Simulation summary

Within DFT-PBE, LiHS (Pmc2_1, #26) is found to have an average volume per atom of 16 Å³ per atom. When it is measured, the volume is 15.81 Å³/atom (diffraction).
Within DFT-r2SCAN, YKCs2Cl6 (Fm-3m, #225) is found to have an average volume per atom of 35 Å³ per atom.
AlLiCs2F6 (Fm-3m, #225) was studied in r²SCAN+rVV10, where its average volume per atom equals 15 Å³ per atom.
Re2ZnO8 (P-3m1, #164) was studied in r²SCAN+rVV10, where its magnetization M equals 0.0 μ_B/atom.
Within DFT-r2SCAN, RbMn2PPo (I4mm) is found to have a calculated band gap Eg of 1.1 eV.
AgRa2O4 (I4/mmm, #139) was studied in anisotropic Eliashberg theory in PBEsol, where its Tc obtained by solving the anisotropic Eliashberg equations equals 0.2 K.
Within DFT-HSE06, HgPb2Cl6 (P-6, #174) is found to have a calculated band gap Eg of 3.1 eV.
Within DFT-HSE06, GaPO4 (C222_1, #20) is found to have a calculated band gap Eg of 6.6 eV. Experimentally, GaPO4 (P3121) has a band gap of 7.1 eV.